Computed values

hawleyite (cadmium sulfide), +2.4% [111] uniaxial strain
functional: DFT (LDA)
remark: without LO-TO splitting
top zone-centre optical mode: 243 cm-1
observed: CdS (F-43m): highest zone-centre phonon = 246 cm⁻¹ (film, 4.1 nm, 100 K, in situ resonant Raman)